Calculated properties

Crystal & Space group & Method & Remark & Average volume per atom [A^3/atom] & measured \\
\hline
orthorhombic Ba2SiO4 & Pnma & MS2 & - & 15.9 & volume 15.84 Å³/atom (diffraction) \\
Cs$_{2}$ZnSn$_{3}$Se$_{8}$ & P2$_{1}$2$_{1}$2$_{1}$, orthorhombic & AM05 & it relaxed far from the starting structure & 35.8 & volume 32.44 Å³/atom (293 K, diffraction) \\
kagome Fe3Sn2 & R-3m & r²SCAN+D4 & - & 16.2 & - \\
SrHI$_{3}$O$_{9}$ & P2$_{1}$/c, monoclinic & DFT (PBE) & - & 16.1 & - \\
α-diniobium carbide & Pnma, orthorhombic & rev-vdW-DF2 & - & 14.0 & - \\
B20 manganese monosilicide & P2$_{1}$3, cubic & r2SCAN meta-GGA & - & 11.8 & volume 11.82 Å³/atom (diffraction) \\
KAg$_{2}$SbS$_{4}$ & I-42m, tetragonal & PBE+D3 & - & 24.5 & volume 25.01 Å³/atom (diffraction) \\
Eu & Im-3m & r2SCAN meta-GGA & - & 42.6 & - \\
indium arsenide & - & vdW-DF2 & - & 32.4 & volume 27.79 Å³/atom (diffraction) \\
Mn5Si3-type Y$_{5}$Si$_{3}$ & - & BEEF-vdW & - & 24.5 & - \\
NaCrSi2O6 & C2/c & BEEF-vdW & - & 10.9 & volume 10.46 Å³/atom (diffraction) \\
LiSn2As2 & R-3m & r²SCAN+D3 & - & 23.1 & - \\
monoclinic TaNi$_{3}$ & - & r²SCAN+rVV10 & - & 11.9 & TaNi3 (Pmmn): volume 12.34 Å³/atom (diffraction) \\
farringtonite trimagnesium phosphate & P2$_{1}$/c, monoclinic & vdW-DF2 & - & 12.8 & volume 12.24 Å³/atom (296 K, diffraction) \\
δ-aluminium oxyhydroxide & Pmn2$_{1}$, orthorhombic & r²SCAN+rVV10 & - & 7.0 & volume 7.05 Å³/atom (diffraction) \\
YNiSi3 & Cmmm & r²SCAN+D3 & - & 16.0 & YNiSi3 (Amm2): volume 16.59 Å³/atom (diffraction) \\
CsGdZnTe$_{3}$ & Cmcm, orthorhombic & rVV10 & - & 36.8 & volume 35.98 Å³/atom (153 K, diffraction) \\
CsDyCdSe$_{3}$ & Cmcm, orthorhombic & revPBE & - & 34.6 & volume 31.00 Å³/atom (153 K, diffraction) \\
potassium lead chloride & P2$_{1}$/c, monoclinic & DFT (PBEsol) & it relaxed far from the starting structure & 26.8 & volume 27.44 Å³/atom (diffraction) \\
tetragonal BaC2 & I4/mmm & RPBE & - & 24.3 & - \\
Be$_{2}$(BO$_{3}$)(OH) & Pbca, orthorhombic & DFT (PBE) & - & 8.5 & volume 8.26 Å³/atom (diffraction) \\
chalcopyrite magnesium silicon phosphide & I-42d, tetragonal & r²SCANh & - & 20.8 & volume 20.65 Å³/atom (diffraction) \\
NbCo3 & P63mc & optB86b-vdW & - & 12.1 & - \\
lithium nitrate & R-3c, rhombohedral & vdW-DF2 & - & 10.0 & - \\